How well do first-principles methods describe Mn3Si (Fm-3m)?

Formation energy. Calculations give -0.306 eV/atom with DFT-PBE, -0.147 eV/atom with BLYP, -0.1 eV/atom with LAK, -0.032 eV/atom with PBE0, -0.308 eV/atom with RPBE, -0.365 eV/atom with vdW-DF-cx, -0.279 eV/atom with optB88-vdW, -0.348 eV/atom with DFT (LDA), -0.33 eV/atom with DFT-PBEsol, -0.203 eV/atom with DFT-r2SCAN, -0.337 eV/atom with optB86b-vdW, -0.456 eV/atom with revPBE+D3, -0.028 eV/atom with DFT-HSE06 and -0.337 eV/atom with BEEF-vdW. Experiment gives -25.6 kcal/mol, or -0.278 eV/atom (formation enthalpy, 298 K) and -137 kJ/mol, or -0.356 eV/atom (formation enthalpy, 298 K).

Band gap. Calculations give 0.00 eV with DFT-r2SCAN, 0.00 eV with DFT-PBE, 0.00 eV with LDA (VWN), 0.00 eV with MN15-L, 0.00 eV with v2-sregTM, 0.00 eV with MS-PBEl, 0.00 eV with vdW-DF-cx, 0.00 eV with MVS, 0.00 eV with r2SCAN+SOC, 0.00 eV with DFT-HSE06, 0.00 eV with r2SCAN+rVV10, 0.00 eV with HISS, 0.00 eV with AM05 and 0.00 eV with DFT (LDA). Measurements give 0 eV (metallic, no gap).

Volume. Calculations give 13.95 Å³/atom with r2SCANh, 10.88 Å³/atom with MACE-MPA-0 (machine-learned potential), 14.11 Å³/atom with HSEsol, 11.11 Å³/atom with SCAN, 10.63 Å³/atom with AM05, 10.9 Å³/atom with optB86b-vdW, 11.09 Å³/atom with PET-OMat (a learned potential that was trained on PBE), at its own relaxed structure and not DFT's, 10.69 Å³/atom with revPBE+D3, 14.8 Å³/atom with PBE0, 11.19 Å³/atom with SevenNet-l3i5 (machine-learned potential), 10.81 Å³/atom with DFT-HSE06, 10.36 Å³/atom with DFT (LDA), 11.97 Å³/atom with SCAN+rVV10 and 11.23 Å³/atom with DFT-PBE. In the lab it is 11.67 Å³/atom (diffraction) and 11.71 Å³/atom (diffraction).